GdMg2 (Fd-3m): calculated and measured properties

Volume. Calculations give 26.7 Å³/atom with PET-OMat-S (machine-learned potential), 25.6 Å³/atom with DFT (PBEsol), 26.56 Å³/atom with DFT (PBE), 26.39 Å³/atom with r2SCAN+rVV10, 26.41 Å³/atom with SevenNet-0 (machine-learned potential) and 26.49 Å³/atom with DFT (r2SCAN). In the lab it is 26.27 Å³/atom (diffraction) and 26.04 Å³/atom (diffraction).

Lattice constant a. Calculations give 8.501 Å with DFT (PBEsol). In the lab it is 8.576 Å (Cu2Mg type) and 8.575 Å (diffraction).